DFT results

* (110)-oriented BaPtGe surface [P2_13]: DFT (PBE) work function 2.34 eV
* BaCa2Pt3 [Cmcm], (010) surface: r2SCAN+rVV10 work function 2.07 eV
* Ba3PtO [Cmcm], (011) surface: r2SCAN+rVV10 work function 2.66 eV
* (211)-oriented bcc Nb surface: DFT (PBE) work function 3.82 eV [experiment: work function 4.45 eV ((211) face)]
* (001)-oriented LiBaCoGe surface [P2_1/m], no spin: DFT (PBE) work function 1.82 eV
* LaPtPb [P-62m], (10-10) surface: r2SCAN+rVV10 work function 2.98 eV
* Ba2Pt [Pnnm], (010) surface: DFT (PBE) work function 2.15 eV
* (001)-oriented KPt2P surface [P4/nmm]: r2SCAN meta-GGA work function 1.62 eV
* OsAl [Pm-3m], (100) surface: r2SCAN meta-GGA work function 4.10 eV
* (001)-oriented BaRuSi surface [P4/nmm]: DFT (PBE) work function 2.15 eV
* (331)-oriented rock-salt InSe surface [Fm-3m]: r2SCAN meta-GGA work function 4.24 eV [experiment: InSe (R3m): work function 4.5 eV ((001) face, XPS secondary-electron cutoff)]
* BaIr2Ge2 [I4/mmm], (001) surface: DFT (PBE) work function 1.53 eV
* (100)-oriented NaGa4 surface [I4/mmm]: r2SCAN meta-GGA work function 3.86 eV
* Cs3Ta6Sn2Sb8 [R-3m], (0001) surface: r2SCAN+rVV10 work function 1.41 eV
* (010)-oriented Zr3Ni surface [Cmcm], no spin: r2SCAN meta-GGA work function 3.97 eV
* (001)-oriented Rb2Yb5Si12 surface [P-4m2]: r2SCAN+rVV10 work function 2.14 eV